When Mn3Ca2O8 (space group C2/m, No. 12) is calculated with MACE-MPA-0 (machine-learned potential), the volume per atom is 12.1 Å^3/atom. Measurements on it find a volume of 11.53 Å³/atom (diffraction). We ran LDA on Zn4Se3S (space group Pm-3m) and found that its volume per atom is 17.3 Å^3/atom. When FeNiB2 (space group Pmc21) is calculated with PET-OMat-S (machine-learned potential), the volume per atom is 7.9 Å^3/atom. When palladium (Pd) (space group Fm-3m, No. 225) is calculated with PBEsol, the volume per atom is 14.5 Å^3/atom. Experiment gives Pd (Fm-3m) a volume of 14.71 Å³/atom (diffraction). When Sc3ThAs4 (space group Pm-3m, No. 221) is calculated with PBEsol, the volume per atom is 22.2 Å^3/atom. We ran SevenNet-0 (machine-learned potential) on ordered Cd0.6Hg0.4Se0.2Te0.8 (space group I-4m2, No. 119) and found that its volume per atom is 35.3 Å^3/atom. We ran PET-MAD-S 1.6 (machine-learned potential) on zinc-blende ZnS and found that its volume per atom is 19.6 Å^3/atom. As measured, it has a volume of 20.51 Å³/atom (diffraction). We ran PBE+U on tetragonal hafnium dioxide and found that its volume per atom is 11.4 Å^3/atom. When HfO2 (P21/c) is measured, the volume is 11.53 Å³/atom (diffraction). When Ge3Si3N8 (space group R-3m) is calculated with revPBE, the volume per atom is 9.4 Å^3/atom. When Pd5Ca (space group P6/mmm, No. 191) is calculated with PET-OMat-S (machine-learned potential), the volume per atom is 18.4 Å^3/atom. In experiments on Pd5Ca (P6/mmm), the volume is 16.15 Å³/atom (diffraction). When Cd2Mg5Se7 (space group Immm, No. 71) is calculated with PBEsol, the volume per atom is 20.9 Å^3/atom. We ran PBE on WNb (space group Cmme, No. 67) and found that its volume per atom is 17.0 Å^3/atom. When hafnium nitride iodide (HfNI) (space group R-3m, No. 166) is calculated with LDA, the volume per atom is 19.7 Å^3/atom. When Fe2MgO3 (space group I4/mmm, No. 139) is calculated with PBEsol, the volume per atom is 9.5 Å^3/atom. We ran PBE+D3(BJ) on HfSnS2Se2 (space group Pm) and found that its volume per atom is 23.9 Å^3/atom. We ran LDA on In2AlGaAs3Sb (space group Pm) and found that its volume per atom is 26.3 Å^3/atom. We ran MACE-MPA-0 (machine-learned potential) on Sn2SeO3 (space group R-3m, No. 166) and found that its volume per atom is 17.6 Å^3/atom. We ran SevenNet-0 (machine-learned potential) on Al2Y3 (space group P42/mnm, No. 136) and found that its volume per atom is 26.0 Å^3/atom. When In2PAs (space group P3m1) is calculated with r2SCAN+rVV10, the volume per atom is 26.8 Å^3/atom. When MgCdS2 (space group P4/mmm) is calculated with SevenNet-l3i5 (machine-learned potential), the volume per atom is 19.6 Å^3/atom. When GaAl2B3N3P3 (space group P31m, No. 157) is calculated with PBE, the volume per atom is 11.8 Å^3/atom. When tetragonal SrZrO3 (space group I4/mcm) is calculated with AM05, the volume per atom is 13.8 Å^3/atom. Experimentally, SrZrO3 (Pnma) has a volume of 13.79 Å³/atom (diffraction). When B2 IrAl (space group Pm-3m) is calculated with LDA, the volume per atom is 13.1 Å^3/atom. When ordered AlP0.5As0.25Sb0.25 (space group Pm, No. 6) is calculated with GFN1-xTB (tight binding), the volume per atom is 22.2 Å^3/atom. We ran EAM (force field) on CuCo2 (space group P2/m, No. 10) and found that its volume per atom is 11.3 Å^3/atom. When TlCsF3 (space group Fm-3m, No. 225) is calculated with PBEsol+D3(BJ), the volume per atom is 21.0 Å^3/atom. When LiBiO3 (space group R-3c) is calculated with PBEsol, the volume per atom is 12.0 Å^3/atom. When ordered Cd0.4Hg0.4Zn0.2S (space group Imm2, No. 44) is calculated with PET-OMat-S (machine-learned potential), the volume per atom is 25.2 Å^3/atom. When CrLiSSe (space group R3m, No. 160) is calculated with vdW-DF-cx, the volume per atom is 17.0 Å^3/atom. When BiLiS2 (space group R-3m, No. 166) is calculated with r2SCAN, the volume per atom is 21.5 Å^3/atom. We ran optB88-vdW on Hf3Sn4GeN8 (space group Pm, No. 6) and found that its volume per atom is 16.7 Å^3/atom. When ordered Ga0.8Al0.2P0.4As0.6 (space group R3m, No. 160) is calculated with PBEsol, the volume per atom is 21.7 Å^3/atom.